Simulation summary

- trigonal Hf2TiS2Se4 in P-3m1, trigonal, Nb on the Hf site (Nb_Hf), 1 in 8: rVV10 substitution energy 1.57 eV
- Ta2WMo8 in C2/m: PET-OMat-S (machine-learned potential) shear modulus (Hill average) 103.8 GPa, Young's modulus (Hill average) 272.9 GPa, Poisson's ratio (Hill average) 0.314, longitudinal speed of sound in a polycrystal 5.598 km/s, transverse speed of sound in a polycrystal 2.914 km/s, elastic Debye temperature 383.6 K
- orthorhombic Y3Pt2Si3 (yttrium platinum silicide) in Cmcm, orthorhombic, (110) face, 7.8 Å film: HSE06 (remark: doubtful: it includes the strain energy of another functional's geometry) surface energy 1.80 J/m²
- monoclinic Ca-Al compound Ca5Al4 in C2/m, monoclinic, neutral vacancy on the Ca sublattice (V_Ca) (7-fold site), 36-atom cell: r²SCAN+rVV10 density of states within about 0.4 eV of the Fermi level 0.691 states/eV per atom
- tetragonal SrPdRuGe2 (strontium palladium ruthenium germanide) in I-4m2, tetragonal: r2SCAN density of states within about 0.2 eV of the Fermi level 0.311 states/eV per atom
- monoclinic YScTi2O7 (yttrium scandium titanium oxide) in C2, monoclinic: PBEsol bulk modulus 131 GPa
- La6Sn2NO in Fm-3m: vdW-DF density of states within about 0.4 eV of the Fermi level 0.799 states/eV per atom
- trigonal TiTaC (titanium tantalum carbide) in P3m1, trigonal, (11-20) face, 4.6 Å film: PET-OMat-S (machine-learned potential) surface energy 2.81 J/m²
- orthorhombic Mg-Zn-Sn compound MgZnSn in Cmc21, orthorhombic, Co on the Zn site (Co_Zn), 1 in 8: HSE06 substitution energy 0.67 eV
- Rb2MgHF3, (100) thin film, about 10 Å thick ({100} on the underlying tetragonal axes), with Cs for the outermost Rb: SOGGA ionization potential 4.09 eV
- hexagonal Ti2SiN in P63/mmc, hexagonal: r2SCAN lattice constant a 2.971 Å, lattice constant c 12.79 Å
- hexagonal Sc3Pt3CuGe2 (scandium platinum copper germanide) in P-62m, hexagonal: PBEsol elastic constant C33 198.7 GPa, elastic constant C44 72.21 GPa, Poisson's ratio (Hill average) 0.313, longitudinal speed of sound in a polycrystal 4.850 km/s, transverse speed of sound in a polycrystal 2.530 km/s, elastic Debye temperature 332.3 K
- tetragonal MoWCoNi4Cu in I4mm, tetragonal: BEEF-vdW density of states within about 0.4 eV of the Fermi level 1.352 states/eV per atom, spin polarisation near the Fermi level 20.64 %, largest spin moment on one atom 1.245 μB
- tetragonal Co-Pt compound CoPt(001) surface in P4/nmm, tetragonal, 21.7 Å film: HSE06 (remark: doubtful: it includes the strain energy of another functional's geometry) surface energy 0.18 J/m²
- Ru3Co2Cu in Amm2, (010) surface, 5.2 Å film: PBEsol calculated band gap 0.00 eV
- A15 Ta3Sn: vdW-DF3-opt2 volume 18.4 Å³ per atom [experimental value: volume 18.36 Å³/atom (diffraction)]
- trigonal Ru-Rh compound Ru4Rh in P-3m1, trigonal, Pt on the Ru site (Pt_Ru) (site 1 of 4), 4.17% Pt: r2SCAN lattice constant a 2.707 Å, lattice constant c 21.43 Å, mean distance from the doped site to its 12 nearest neighbours 2.693 Å, change in volume per atom 0.429 %
- 16H polytype of CdI2 in P63mc, hexagonal, 2D sheet, 2 layers: rVV10 cleavage energy 0.28 J/m²
- Pb4CdTe3S2 in Imm2: MACE-MPA-0 (machine-learned potential) energy of formation -0.41 eV per atom
- rhombohedral Rb4PtAs2 (rubidium platinum arsenide) in R-3m, rhombohedral, (11-20) face, 11.6 Å film: r2SCAN work function 2.05 eV
- trigonal SrCa2O3 (strontium calcium oxide) in P-3m1, trigonal, (10-10) face, 12.0 Å film: r2SCAN electron affinity 2.18 eV
- FeCoPtNi in I-4m2, (100) surface, 3.7 Å film: HISS (remark: doubtful: the cells may be in different spin or electronic states, so their differences needn't come from the stated change) net moment 1.68 μB per atom
- Na2CdSnTe4 in I-4, Bi substituting for Sn, 1 in 4: HSE06 calculated widest gap near the Fermi level 0.889 eV, calculated gap between filled and empty levels 0.559 eV, net spin moment of the cell 1 μB, largest spin moment on one atom 0.150 μB
- tetragonal LuPt2Si2 (lutetium platinum silicide) in P4/nmm, tetragonal, Y on the Lu site (Y_Lu), 1 in 8: N12 (remark: doubtful: it includes the strain energy of another functional's geometry) substitution energy -0.34 eV
- Sc2BiO in P4/nmm: SevenNet-l3i5 (machine-learned potential) volume 18.9 Å³ per atom
- monoclinic Y-Au-Zn compound Y2AuZn5 in P21/m, monoclinic, neutral Y on the Au site (Y_Au), 32-atom cell, from the pure elements: TM (remark: doubtful: it includes the strain energy of another functional's geometry) defect formation energy 2.34 eV
- rhombohedral Pd-Ni-Cu compound PdNiCu2(10-10) surface in R-3m, rhombohedral, 4.5 Å film: r2SCAN (remark: doubtful) surface energy 1.80 J/m²
- orthorhombic PtSiS in Pca21, orthorhombic: PBEsol (remark: without LO-TO splitting) top optical phonon 443 cm⁻¹
- rhombohedral La3AlN (lanthanum aluminum nitride) in R-3m, rhombohedral, S on the N site (S_N), 1 in 7: r2SCAN density of states within about 0.4 eV of the Fermi level 0.516 states/eV per atom
- FrGaSSe in P-1, (100) surface, 11.1 Å film: r2SCAN electron affinity 2.56 eV
- tetragonal MgGeP2 in I-42d, tetragonal, Pd on the Mg site (Pd_Mg), 1 in 8: optB88-vdW calculated widest gap near the Fermi level 0.697 eV, calculated gap between filled and empty levels 0.115 eV [experimental value: undoped MgGeP2 (sphalerite, F-43m): band gap 2.0 eV]
- K2NiF4-type Ba2SnO4, Si on the O site (Si_O) (next to 1 Sn), 1 in 20: HSE06 lattice constant a 4.203 Å, lattice constant c 13.58 Å, mean distance from the doped site to its nearest neighbour 2.489 Å, change in volume per atom 4.930 %